First-principles data

Crystal, Space group, System, experimental value, Method, Remark, Result
Ta2PtAl3, R-3m, -, -, r2SCAN, -, calculated density 11.43 g/cc; average distance from each atom to its closest neighbor 2.645 Å; a-axis lattice constant 5.148 Å; unit-cell parameter c 12.11 Å; average Pt-site bond length (6 nearest neighbors) 2.506 Å
A15 V3Sb, Pm-3n, -, -, GAM, -, lowest optical phonon frequency at Γ (imaginary shown as negative) 135.5 1/cm
SrCu2, P6/mmm, at the lattice parameters of SrZn2, -, HSE06, without LO-TO splitting, highest optical phonon frequency at Γ 108 1/cm
PtNi, R-3m, -, "Ni0.5Pt0.5 (alloy, Fm-3m): ordered moment 0.28 μB (for Ni, magnetic diffuse neutron scattering)", HSE06, -, mean density of states in a window of roughly ±0.2 eV centred on EF 0.290 states/eV per atom; spin polarization around the Fermi energy 1.49 %; maximum local spin moment 1.177 μ_B
LiY4Zn2Al, R-3m, -, -, PET-OMAD-S (machine-learned potential), -, bulk modulus 51 GPa
YZrAl, P4/nmm, -, -, r2SCAN, -, V/N 25.0 Å^3/atom
YAu3B2, P6/mmm, at the lattice parameters of YIr3B2, -, r2SCAN+SOC, -, mean density of states in a window of roughly ±0.2 eV centred on EF 0.445 states/eV per atom
Th2NAsO, P3m1, -, -, PBEsol, -, V/N 19.4 Å^3/atom
Sn2TiSe6, R-3, -, -, rVV10, doubtful: it relaxed to a cell whose proportions differ from the given one's by over 8%, V/N 25.6 Å^3/atom
SrCa2In2As4, C2/m, -, -, r2SCAN+D3(BJ), -, V/N 28.5 Å^3/atom
Mg2Cd2SeTe3, Amm2, -, -, PET-MAD-S 1.6 (machine-learned potential), -, V/N 32.6 Å^3/atom
InGaTe2, P4/mmm, at 1.5 GPa, -, HSE06, doubtful, mean density of states in a window of roughly ±0.2 eV centred on EF 0.372 states/eV per atom; Fermi velocity averaged over the Fermi surface 8.379 10⁵ m/s
VRuGe, P-6m2, -, -, PET-MAD-S 1.6 (machine-learned potential), -, formation energy from the elements -0.23 eV atom⁻¹
Al2B3P4N, R3m, -, -, PBEsol, without LO-TO splitting, highest optical phonon frequency at Γ 954 1/cm
Pt5Tl, Cmmm, -, -, PET-OMAD-S (machine-learned potential), -, Voigt–Reuss–Hill shear modulus 45.43 GPa; VRH-averaged elastic modulus E 127.5 GPa; isotropic Poisson ratio (VRH) 0.404; polycrystalline longitudinal sound velocity 3.704 km s⁻¹; transverse wave speed cT in a polycrystalline solid 1.489 km s⁻¹; Debye temperature ΘD from the average sound velocity 199.5 K
Y3Sb2Se, C2/m, -, -, r2SCAN, -, mean density of states in a window of roughly ±0.4 eV centred on EF 0.311 states/eV per atom